First-principles data

We ran PET-OMAD-S (machine-learned potential) on Ag2CdGeS3Te in Pc and found that its G$_H$ is 14.38 GPa, its Young's modulus E in the Hill approximation is 37.90 GPa, its maximum zone-centre vibrational frequency of the computational cell is 366.3 1/cm, its energy relative to the ordered Cm structure is 2.689 meV/atom, its Poisson's ratio (Hill) is 0.318 and its longitudinal acoustic velocity (polycrystalline average) is 3.159 km/s.
When rhombohedral MoLi$_3$O$_3$Br$_3$ in R3 is calculated with PET-OMAD-S (machine-learned potential), the lowest ω$_{opt}$(Γ) (< 0 if imaginary) is -73.12 1/cm.
We ran HSE06 on rhombohedral PbBaSeTe in R3m and found that its calculated VBM–CBM gap is 2.25 eV.
We ran TM on fluorite-type In$_2$Au and found that its volume is 23.1 Å³ per atom. In the lab, it shows a volume of 22.91 Å³/atom (diffraction).